Formula & Space group & Case & lab value & Method & Calculated direct band gap [eV] \\
\hline
wurtzite zinc telluride & - & biaxially strained by -1.5% in the (11$\bar{2}$0) plane & ZnTe (P63mc): band gap = 2.3 eV (nanostructure, micro-photoluminescence of single nanowires at room temperature) & HSEsol & 2.137 \\
In$_5$Al$_2$Sb$_7$ & I$\bar{4}$m2 & - & - & r2SCAN meta-GGA & 0.468 \\